ordered Mg0.5Zn0.5Ag (space group Fm-3m, No. 225) / r2SCAN / lattice constant a 6.4217 Å [experimental value: a = 6.452 Å (diffraction)]
the reaction CH2N* → CH2* + N* on Si-terminated TaSi2(10-12) / harmonic transition-state theory on rev-vdW-DF2 (remark: this method missed its lab check on barriers; the surface itself rearranges) / log10 of the forward rate constant in s⁻¹ (200 °C) 4.1 / log10 of the forward rate constant in s⁻¹ (300 °C) 5.6 / log10 of the forward rate constant in s⁻¹ (400 °C) 6.8 / log10 of the backward rate constant in s⁻¹ (300 °C, per site at unit coverages) 0.5
Al(N(CH3)2)(Me-amd)* → Al(N(CH3)2)* + Me-amd* on the Al/Ir-terminated IrAl(110) surface, Me-amd: N,N'-dimethylacetamidinate / r²SCAN+rVV10//rev-vdW-DF2 (remark: the same calculation in rev-vdW-DF2 missed its lab check; DFT didn't follow the whole path) / activation barrier from the adsorbed reactant 0.94 eV
amorphous tin-zinc oxide with a cation ratio of Sn:Zn = 1:2 / DD-PBE0 (remark: a learned potential made the glass; not checked against measurements) / electronic dielectric constant 3.72
second transition state in the aqueous oxidation of the Si-Si bond of SiH(SiH3)2-SiH3 (a cluster model of silicon) by H2O2 with F⁻, 3 further explicit waters, etchant at 1 mol/L, its parts already together, multistep oxidation; at this point: Si-O forms, Si-Si breaks, O-O breaks and H transfer / ωB97M-V/SMD//B3LYP-D4 / Si-Si Wiberg bond order (bond to the leaving group) 0.66 / intrinsic atomic orbital charge on the central Si -0.02 e / intrinsic atomic orbital charge on the leaving Si 0.69 e / Si-O Wiberg bond order (forming bond) 0.18
monoclinic HfO2 (space group P21/c), interstitial N next to interstitial N, charge +2, at a 3-fold site of O, C1 symmetry, local vibrational mode: the 3rd highest of 4 / HSE06 at r²SCAN's lattice (remark: its lab check passed, but had no case like this) / harmonic wavenumber 1152 cm-1
clean Si(100) (p(2×2), buckled dimers), one impact of a neutral 5 eV Cl atom, incident along the normal, aimed at a point 0.1 Å from the highest Si atom, on a line that passes 0.10 Å from Si at the top and 1.82 Å from Si 1.4 Å below the top, slab at 0 K, depths below the host's highest atom, negative above it / r²SCAN molecular dynamics (remark: one trajectory, not a mean) / distance from the projectile to its nearest atom (at 109.2 fs) 3.00 Å / distance from the projectile to its nearest atom (at 148.2 fs) 2.45 Å / distance from the projectile to its nearest atom (at 205 fs) 2.20 Å / distance from the projectile to its nearest atom (at 245.8 fs) 2.11 Å / distance from the projectile to its nearest atom (at 269.8 fs) 2.10 Å / distance from the projectile to its nearest atom (at 329.8 fs) 2.17 Å
(10-10) surface of AlN with one NH2 group bonded to each outermost aluminum and one hydrogen atom to each outermost nitrogen, band of the symmetric N-H stretch of weakly hydrogen-bonded NH2 bonded to Al and Mo (one mode per cell) at the reacting site after the step N-H* + MoO2Cl2 → N-MoO2Cl* + HCl, 0.9 nm² cell / PBEsol (remark: the product may have lower forms) / harmonic wavenumber 3280 cm-1